Computed values

Q: What does DFT-PBE give for hexagonal gallium nitride (remark: without LO-TO splitting)?
A: The highest optical phonon frequency at Γ is 654 cm⁻¹.
Measurements on it find a highest zone-centre phonon of 692 cm⁻¹ (300 K, inelastic x-ray scattering).

Q: What does optB88-vdW give for Ti2CS2 [I4/mmm] (+1% biaxial strain in the (001) plane) (remark: doubtful)?
A: The near-Fermi-level density of states (DOS, window half-width ≈ 0.2 eV) is 0.272 states/eV per atom.

Q: What does PBE+D3(BJ) give for InGaS2 [P-6m2]?
A: The wavenumber of the lowest-lying optical phonon at the Brillouin zone centre (negative if imaginary) is 13.35 cm⁻¹.

Task: estimate the PET-OMat-S (machine-learned potential) result for TiWTaC3 [C2/c].
Answer: highest Gamma-point phonon wavenumber of the calculated cell 705.2 cm⁻¹ and energy difference ΔE with respect to the Imm2 ordered configuration 0.597 meV atom⁻¹

Q: What does rVV10 give for Ge2TeSe [Pmc21] (+2.4% biaxial strain in the (001) plane, other dimensions held)?
A: The computed minimum direct band gap is 0.694 eV.

Q: What does DFT-PBEsol give for CdMgSSe [P3m1]?
A: The wavenumber of the lowest-lying optical phonon at the Brillouin zone centre (negative if imaginary) is 47.74 cm⁻¹.

Q: What does DFT-PBE give for a nanosheet of Bi3SbS3Te3 (+1% biaxial strain in its plane) (remark: doubtful)?
A: The ionization energy is 5.73 eV.

Q: What does DFT-PBE give for C3Si3N8 [R3]?
A: The calculated density is 3.043 g cm⁻³, the average nearest-neighbor distance is 1.449 angstrom, the a-axis length is 8.499 angstrom, the c is 6.081 angstrom and the C-site bond length averaged over the 4 nearest neighbours is 1.642 angstrom.